DFT results

Ti₂SiMoC₄ in P3m1 | LDA | DOS within ~0.2 eV of E_F: 0.293 states/eV per atom
ZnRuLa in P6̄2m | optB88-vdW | DOS within ~0.2 eV of E_F: 0.585 states/eV per atom
CuLaO₃ in R3̄c, -3% uniaxial strain along [0001], other dimensions held | PBEsol+D3(BJ) | DOS within ~0.2 eV of E_F: 0.258 states/eV per atom
AuNb in P4/mmm, +1% biaxial strain in the (001) plane | HISS | DOS within ~0.2 eV of E_F: 0.506 states/eV per atom | average Fermi velocity: 7.289 10⁵ m/s | strain energy per atom: 3.731 meV atom⁻¹ | mean in-plane stress (negative in compression): 3.193 GPa
MoTaN in P4/nmm, at 3 GPa | SCAN | DOS within ~0.2 eV of E_F: 0.257 states/eV per atom
HfTiSiGe in P21/m, +2.4% biaxial strain in the (001) plane, other dimensions held | PBEsol | DOS within ~0.2 eV of E_F: 0.400 states/eV per atom | strain energy per atom: 18.98 meV atom⁻¹ | mean in-plane stress (negative in compression): 7.504 GPa
PbInSb in P6₃mc, +1.5% biaxial strain in the (0001) plane | HSE06 (remark: doubtful) | DOS within ~0.2 eV of E_F: 0.276 states/eV per atom
IrRu4Ag in P3m1 | HISS | DOS within ~0.2 eV of E_F: 0.587 states/eV per atom
ordered Ta₀.₅Nb₀.₅C in Cm, on the lattice of TaNbN2 | revTPSS | DOS within ~0.2 eV of E_F: 0.635 states/eV per atom
SnSiTe3 in P-31m, -1.5% biaxial strain in the (0001) plane | rev-vdW-DF2 | DOS within ~0.2 eV of E_F: 0.389 states/eV per atom | strain energy per atom: 3.012 meV atom⁻¹ | mean in-plane stress (negative in compression): -1.025 GPa
HgGe₂SnSe₄ in Cmmm, on the lattice of HgGe2SnS4 | rMS-RPBEl | DOS within ~0.2 eV of E_F: 0.285 states/eV per atom
cobalt in Fm3̄m | AM05 | DOS within ~0.2 eV of E_F: 1.111 states/eV per atom | average Fermi velocity: 3.835 10⁵ m/s | spin polarisation in the vicinity of the Fermi level: -73.59 % | largest local spin magnetic moment μ_spin: 1.664 μ_B; vs experiment: Co (cubic close-packed (fcc), nanocrystalline, Fm-3m): ordered moment = 1.8 μB (film, 21.6 nm, for Co, 300 K, SQUID magnetometry)